Simulation summary

With r²SCAN, we obtain for ZnAgYLa (F-43m) a formation energy of -0.3 eV per atom. With rev-vdW-DF2, we obtain for ZnCa2C3N6 (C2/m) (16 GPa) a calculated band gap of 3.4 eV. Calculations on PbSnSeTe (P4/nmm) with r2SCAN+rVV10 yield a formation energy of -0.5 eV per atom. With MS1, we obtain for Cd2BeO3 (Imm2) (-0.8% (001) biaxial strain) a volume of 13 Å³ per atom. With AM05, we obtain for SnNiPd (P4/nmm) (remark: without LO-TO splitting) a highest zone-center phonon frequency of 240 cm⁻¹. Calculations on YCaNO (P4/mmm) with TM yield a formation energy of -2.4 eV per atom. Calculations on TiHf2S6 (P-3m1) (+1% (0001) biaxial strain) with PBEsol+DMFT yield a largest lasting moment of a d shell in the paramagnet of 0.000 μB and a largest instantaneous moment of a d shell of 1.415 μB. Calculations on Al4Nb (R-3m) with optB88-vdW yield a volume of 17 Å³ per atom. With PBEsol, we obtain for BiEr2S2 (I4/mmm) (remark: doubtful) a net magnetic moment of 1.1 μB per atom. With r²SCAN, we obtain for W2VN3 (P-62c) a transverse speed of sound in a polycrystal of 4.240 km/s and an elastic Debye temperature of 657.0 K. With PBEsol+D3(BJ), we obtain for Ca3SrO4 (Pm-3m) (+2% (001) biaxial strain) a calculated smallest direct gap of 3.047 eV. With PBEsol, we obtain for Al2GaP3 (Imm2) a volume of 20 Å³ per atom. With LAK, we obtain for Mo2Nb (Cmmm) a calculated band gap of 0.0 eV. When unstrained TiO2 (anatase, I41/amd) is measured, the smallest direct gap is 3.98 eV (experiment quoted from earlier work). Calculations on titania-B (+0.5% uniaxial strain parallel to [010]) with SCAN0 yield a calculated smallest direct gap of 5.654 eV. Calculations on AlB4N5 (R3m) with GFN1-xTB (tight binding) yield a mean electron effective mass of 2.46 electron masses. With r2SCAN-L, we obtain for Sn2AlIn (P4/mmm) a density of states within about 0.2 eV of the Fermi level of 0.457 states/eV per atom.